{"formula": "SnCd3Se3Te", "sg": "#99", "xc": "rVV10", "density of states within about 0.2 eV of the Fermi level [states/eV per atom]": 0.200}
{"formula": "MgZn2SeTe2", "sg": "#156", "xc": "PET-MAD-S 1.6 (machine-learned potential)", "remark": "without LO-TO splitting", "highest zone-center phonon frequency [cm-1]": 312}
{"formula": "WN", "sg": "P63mc", "experimental value": "WN (P-6m2): volume = 10.23 Å³/atom (diffraction)", "xc": "r2SCAN meta-GGA", "volume [Å³/atom]": 11.8}
{"formula": "InPb", "sg": "#166", "xc": "SCAN", "density of states at the Fermi level [states/eV per atom]": 0.424, "mean Fermi velocity [10⁵ m/s]": 13.03}
{"formula": "HfZr2SiO8", "sg": "P-4m2", "xc": "MACE-MPA-0 (machine-learned potential)", "lowest optical phonon at the zone centre (negative if imaginary) [cm⁻¹]": -223.2}
{"formula": "NaTlSe2", "sg": "#119", "xc": "DFT-LDA", "formation energy [eV/atom]": -0.27}
{"formula": "Ni2AgCuIn2", "sg": "Amm2", "xc": "DFT-LDA", "calculated band gap [eV]": 0.00}
{"formula": "TaNbCN", "sg": "#160", "xc": "DFT (PBEsol)", "lattice constant a [Å]": 3.127, "lattice constant c [Å]": 15.36, "density [g/cm³]": 11.49, "mean distance to the nearest neighbour [Å]": 2.179}
{"formula": "HfZrS4", "sg": "#164", "case": "under biaxial strain of +0.8% in the (0001) plane", "xc": "HSEsol", "calculated smallest direct gap [eV]": 2.183}
{"formula": "Li2BiNbO6", "sg": "#146", "xc": "DFT (PBE)", "remark": "doubtful", "hole mass (harmonic mean over directions) [m_e]": 8.531}
{"formula": "La2TiFeO6", "sg": "#123", "xc": "CHGNet 0.3.0 (machine-learned potential)", "remark": "without LO-TO splitting", "highest zone-center phonon frequency [cm-1]": 615}
{"formula": "TiSiC2", "sg": "#8", "case": "50% unlike-species pairs, Pm ordering", "xc": "DFT (PBEsol)", "density [g/cm³]": 3.582, "mean distance to the nearest neighbour [Å]": 1.927}
{"formula": "wurtzite GaSb", "sg": "#186", "case": "[0001] axis strained uniaxially by -1.5%", "xc": "vdW-DF-cx", "energy relative to the unstrained cell [meV/atom]": 2.080, "uniaxial stress, positive in tension [GPa]": -1.516}
{"formula": "SnSi2C3", "sg": "#156", "xc": "DFT (PBEsol)", "hole mass (harmonic mean over directions) [m_e]": 0.464}
{"formula": "InB6P7", "sg": "Fmm2", "xc": "PBE+D3(BJ)", "formation energy [eV/atom]": 0.17}
{"formula": "cubic diamond (C)", "case": "under biaxial strain of +2% in the (110) plane", "experimental value": "unstrained C (diamond, Fd-3m): density = 3.51 g/cm³ (type IIa)", "xc": "DFT (PBE)", "density [g/cm³]": 3.377, "mean distance to the nearest neighbour [Å]": 1.554, "shortest distance from C to its first shell of neighbours [Å]": 1.554, "longest distance from C to its first shell of neighbours [Å]": 1.577, "strain normal to the (110) plane [%]": -0.230}